- Pb4TeSSe2 (P21/m, no. 11), 2 + 2 superlattice: PBEsol (remark: doubtful: the gap is so narrow that the bands may be inverted) hole effective mass (harmonic mean over directions) 0.102 m0
- orthorhombic InBAl$_{2}$Sb$_{2}$P$_{2}$ (Pmm2, No. 25): MACE-MPA-0 (machine-learned potential) bulk elastic modulus 71 GPa
- tungsten telluride (WTe$_{2}$), 2D slab: HSE06 IP 5.01 eV
- hexagonal CsTaSe$_{3}$ (P6$_{3}$mc, No. 186): PBE (remark: doubtful: it includes the strain energy of another functional's geometry) ΔH$_{f}$ -1.00 eV atom⁻¹
- monoclinic Pd$_{2}$SnPtTe$_{4}$ (Pm, No. 6), superlattice with 1/1 periodicity: LDA (remark: doubtful: it includes the strain energy of another functional's geometry) ΔH$_{f}$ -0.26 eV atom⁻¹
- indium(II) telluride (InTe), 2D slab, bilayer, one layer rotated by 180°, Te directly above Te: PBE+D3 IP 5.18 eV
- monoclinic HfZrS$_{2}$Se$_{2}$ (Pm, No. 6): r2SCAN (remark: doubtful: it includes the strain energy of another functional's geometry) ΔH$_{f}$ -1.68 eV atom⁻¹
- chromium diselenide (CrSe$_{2}$), 2D slab, parallel-stacked bilayer with Se directly above non-interfacial Se: rVV10 length of lattice vector a 3.507 Å, mean NN distance 2.511 Å, separation of the outermost nuclei along the surface normal 8.835 Å, distance between the centres of the two layers 5.855 Å
- cubic aluminium arsenide: PET-OMAD-S (machine-learned potential) mean atomic volume 22.9 Å^3/atom [experimental value: volume 22.67 Å³/atom (diffraction)]
- orthorhombic Mg$_{3}$Zn$_{3}$S$_{2}$Se$_{4}$ (Pmn2$_{1}$, No. 31), superlattice with 2/2 periodicity: PBEsol+D3(BJ) calculated E$_{g}$ 1.90 eV
- monoclinic ScVSiGe (Pm, No. 6), superlattice with 1/1 periodicity: PBE crystallographic density D$_{x}$ 5.064 g/cm3, mean NN distance 2.538 Å, length of lattice vector a 5.135 Å, b 3.676 Å, c-axis lattice parameter 6.831 Å, conventional-cell β 90.08 degrees
- iridium dioxide (IrO$_{2}$), 2D slab, 2L, θ = 180°, O aligned over a deeper O atom: PBEsol calculated E$_{g}$ 0.00 eV
- MnFeNi2 (I4/mmm): WC density of states within about 0.4 eV of the Fermi energy 1.171 states/eV per atom, spin polarization near the Fermi level -22.69 %, maximum local spin moment 3.097 μ_B
- rhombohedral aluminium monoxycarbide (Al$_{2}$CO) (R3m, No. 160): r2SCAN (remark: doubtful: it includes the strain energy of another functional's geometry) ΔH$_{f}$ -1.26 eV atom⁻¹
- monoclinic ZrSeTe (C2/m, No. 12): LDA density of states within about 0.4 eV of the Fermi energy 0.249 states/eV per atom
- orthorhombic ZnSnSbAs (I2$_{1}$2$_{1}$2$_{1}$, No. 24), superlattice with 1/1 periodicity: r2SCAN ΔH$_{f}$ -0.16 eV atom⁻¹
- trigonal SSeTe2V2 (P3m1, No. 156): PBE net magnetization 0.27 Bohr magnetons per atom
- Br3Cl3Cs2W (R-3m, No. 166), 2 + 2 superlattice: r2SCAN mean atomic volume 32.7 Å^3/atom
- NbMoSe4 (Cm): PBE+D3(BJ) (remark: doubtful) density of states within about 0.4 eV of the Fermi energy 0.478 states/eV per atom
- monoclinic Ni$_{3}$Sn$_{2}$Sb$_{2}$ (Cm, No. 8): PET-OMat-S (machine-learned potential) Debye temperature from elastic wave velocities 278.4 K
- monoclinic BaSrZn$_{2}$N$_{2}$F$_{2}$ (P2$_{1}$/m, No. 11), superlattice with 2/2 periodicity: PBE mean bond length at the Ba site for 4-fold coordination 2.602 Å, mean bond length at the Sr site for 4-fold coordination 2.427 Å
- monoclinic MnCoAs$_{4}$ (P2/m, No. 10): PBEsol mean atomic volume 15.0 Å^3/atom
- hexagonal zirconium mononitride (ZrN) (P6$_{3}$/mmc, No. 194): optB88-vdW density of states within about 0.4 eV of the Fermi energy 0.279 states/eV per atom
- cubic caesium cadmium chloride (Pm$\bar{3}$m, No. 221): PET-MAD-S 1.6 (machine-learned potential) ΔH$_{f}$ -1.80 eV atom⁻¹ [experimental value: CsCdCl3 (6-layer polytype, P63/mmc): formation enthalpy -873 kJ/mol, or -1.81 eV/atom (powder, 298.1 K, solution calorimetry)]
- tetragonal Fe$_{2}$Co$_{4}$MnNi (P4/mmm, No. 123), superlattice with 1/1 periodicity: MEAM (force field) elastic tensor component C$_{44}$ 105.7 GPa, Poisson's ratio ν$_{H}$ in the Hill approximation 0.334, polycrystalline P-wave velocity 6.006 km s⁻¹, S-wave velocity of the polycrystalline material 3.001 km s⁻¹, Debye temperature from elastic wave velocities 446.2 K
- InGaSSe, 2D slab, bilayer, parallel stacking, S above a hollow site: r2SCAN+D3(BJ) calculated E$_{g}$ 1.64 eV
- monoclinic Ni$_{2}$AgCuSn$_{4}$ (P2/m, No. 10): PET-OMat-S (machine-learned potential) ΔH$_{f}$ -0.11 eV atom⁻¹
- monoclinic Mo$_{4}$S$_{4}$Se$_{3}$Te (Pm, No. 6): r2SCAN+D3(BJ) mean atomic volume 19.7 Å^3/atom
- orthorhombic Mg$_{2}$CdAsP (Pmm2, No. 25), superlattice with 1/1 periodicity: PW91 mean atomic volume 21.1 Å^3/atom
- rhombohedral Sb$_{2}$FeGaO$_{6}$ (R3, No. 146): PBE (remark: not the ground state) maximum local spin moment 3.653 μ_B
- trigonal Hf$_{2}$Mo$_{2}$CN$_{3}$ (P3m1, No. 156): PBEsol mean atomic volume 10.9 Å^3/atom
- trigonal Hg$_{2}$TeSe (P3m1, No. 156): PBE0 (remark: doubtful: the k-mesh, or the interpolation on it, may be too coarse) calculated E$_{g}$ 0.49 eV